Computed values

Q: What does r2SCAN meta-GGA give for a (001)-oriented surface of PdPu (Pnma, no. 62) (outermost layer PdPu, subsurface PdPu)?
A: The WF is 2.97 eV.

Task: estimate the r2SCAN+rVV10 result for sphalerite-type CdTe.
Answer: atomic volume 34.6 Å³ per atom
When CdTe (F-43m) is measured, the volume is 34.01 Å³/atom (diffraction).

Task: estimate the r2SCAN+rVV10 result for a (001)-oriented surface of C2H4LiO5P (P2_1/c, no. 14) (outermost layer H, subsurface LiO).
Answer: perpendicular relaxation of the outermost hydrogen atoms away from the slab's central plane -0.03 Å

Task: estimate the r2SCAN meta-GGA result for a (101)-oriented surface of Sn2MoNb5 (P-4m2, no. 115) (outermost layer 2 Nb, subsurface 2 Nb and NbMo and, on the other side, outermost layer 2 Sn, subsurface NbMo).
Answer: averaged surface energy E_surf 2.27 J m-2 and mean direction-averaged surface stress (tensile positive) 3.2 N/m

Q: What does r2SCAN with HSE06 band edges give for Ba_Rb in RbZn4B3O9 (P2/c, no. 13)?
A: The (+/-) thermodynamic transition level above the valence band edge is 4.27 eV and the (+/-) thermodynamic transition level below the conduction band edge is 0.50 eV.

Q: What does HSE06 hybrid DFT give for the N_O–Ga_i complex in monoclinic Ga2O3 (remark: N_O–Ga_i(+4) may not be converged; shallow levels aren't counted)?
A: The max. stable charge state is 4 e.

Task: estimate the r2SCAN meta-GGA result for Ti on Zr's site next to a vacancy of Zr in monoclinic ZrO2 (P21/c) (remark: Ti_Zr–v_Zr can rearrange into a lower defect).
Answer: metastable (3-/4-) thermodynamic transition level above the valence band edge 1.03 eV

Q: What does r2SCAN+rVV10 give for a (0001)-oriented surface of Pt3MnSe8 (R-3m, no. 166) (outermost layer 4 Se, subsurface MnPt3, from the bulk band edges)?
A: The E_vac − E_VBM is 5.35 eV.

Task: estimate the r2SCAN+rVV10 with HSE06 band edges result for V on Zn's site in Y2ZnSe4 (Fd-3m) (in the growth that favours it most) (remark: further charges may be stable).
Answer: energy of defect formation with the Fermi level at the gap centre 0.30 eV

Q: What does r2SCAN meta-GGA give for a random alloy of La0.625Sc0.375VO4 (I41/amd)?
A: The mixing energy per atom (ΔE_mix) is 34.5 meV per atom, the regular solution parameter Ω is 0.882 eV per shared site, the ρ_calc is 4.35 g/cm^3 and the departure of the cell volume from Vegard's law (positive if larger) is 0.7 %.

Task: estimate the r2SCAN+rVV10 result for V_Ga (q = 0) in hexagonal GaTe (Ga-rich).
Answer: E_f 1.72 eV

Task: estimate the r2SCAN+rVV10 result for a (100)-oriented surface of Bi2AuAgBa (P2_1/m, no. 11) (outermost layer Bi, subsurface AgBi).
Answer: E_surf 0.63 J m-2

Task: estimate the r2SCAN with HSE06 band edges result for Pt_i in 2H-AlN (remark: further charges may be stable).
Answer: emission linewidth at room temperature for electron capture by the +1 charge state 0.59 eV

Task: estimate the r2SCAN+U result for a (01-12)-oriented surface of KFe3Se2O14H6 (R-3m, no. 166) (outermost layer 2 O, subsurface 2 H, from the bulk band edges).
Answer: E_vac − E_VBM 6.96 eV

Task: estimate the HSE06 hybrid DFT result for the (10-10) surface of Ca(OH)Cl (P63mc) (ending in half a plane of O2H2 over CaCl, from the bulk band edges).
Answer: E_vac − E_VBM 8.37 eV

Q: What does r2SCAN meta-GGA give for a configurationally random alloy of SrCuTexS1−xF (x = 0.5) (P4/nmm, no. 129) (remark: The cell didn't keep the structure that is given, since its atoms moved up to 1.4 Å from their sites, so its values are those of a distorted form)?
A: The mixing energy per atom (ΔE_mix) is 12.1 meV per atom, the regular solution parameter Ω is 0.194 eV per shared site, the ρ_calc is 5.45 g/cm^3 and the departure of the cell volume from Vegard's law (positive if larger) is 2.1 %.